Computed values

eta′-Cu₆Sn₅ / r2SCAN+D3 / V/N 17.3 Å³/atom [experiment: volume = 17.78 Å³/atom (diffraction)]
cubic HoRh₂ [#227] / PBEsol / cell parameter a 7.413 angstrom [experiment: a = 7.426 Å (C15 Cu2Mg type)]
monoclinic Hg₃Se₂Br₂ [#12] / LDA / E_f -0.33 eV atom⁻¹
LiF [Fm-3m] / HSEsol / computed VBM–CBM gap 11.71 eV [experiment: band gap = 14.2 eV (bulk)]
monoclinic LiYbW₂O₈ [#13] / r2SCAN0 / spin moment at the Yb site 0.99 μ_B
1T-ZrSe2 [P-3m1] / r²SCAN / cell parameter a 3.809 angstrom / lattice constant c 6.418 angstrom [experiment: a = 3.77, c = 6.138 Å (octahedral coordination)]
rhombohedral YFe₃ [#166] / r2SCAN0 / spin moment at the Y site 0.67 μ_B / spin moment at the Fe site 3.36 μ_B [experiment: ordered moment = 1.77 μB (polycrystal, for Fe, 2 K, mean over Fe sites)]
Nb2SnC MAX phase [P63/mmc] / HSEsol / E_f -0.59 eV atom⁻¹
haydeeite (Cu₃Mg(OH)₆Cl₂) / r2SCAN0 / cell parameter a 6.222 angstrom / lattice constant c 5.768 angstrom [experiment: a = 6.273, c = 5.747 Å (293 K, diffraction)]
magnesite (MgCO3) [R-3c] / LDA / isotropic shear modulus 73.0 GPa / polycrystalline elastic modulus E 183 GPa / polycrystalline Poisson's ratio ν 0.257 / second-order elastic constant C11 280 GPa / second-order elastic constant C12 83.9 GPa / second-order elastic constant C13 69.8 GPa [experiment: shear modulus = 67.93 GPa (calcite type, 298 K, Hill average from measured single-crystal stiffnesses, ultrasonic pulse), Young's modulus = 169.7 GPa (magnesite), Poisson's ratio = 0.247 (magnesite), C11 = 259 GPa (magnesite), C12 = 82.9 GPa (Brillouin spectroscopy), C13 = 58.8 GPa (ultrasonic)]
Cs2NaBiCl6 [Fm-3m] / PBEsol / E_f -1.66 eV atom⁻¹
cubic TlCl [#221] / vdW-DF2 / V/N 31.6 Å³/atom [experiment: volume = 29.68 Å³/atom (diffraction)]
spinel CdCr2O4 [Fd-3m] / r2SCAN+U (remark: the highest polar mode's) / TO phonon frequency at Γ 597 cm^-1
orthorhombic EuMnO₃ [#62] / r2SCAN+U / magnetization M 2.00 μ_B/atom
tetragonal TlAgTe₂ [#119] / HSE06+D3 / V/N 27.2 Å³/atom [experiment: volume = 29.23 Å³/atom (diffraction)]
Al2W3O12 [Pbcn] / r2SCAN+D3 (remark: D3 may have made this false; the highest polar mode's) / TO phonon frequency at Γ 1063 cm^-1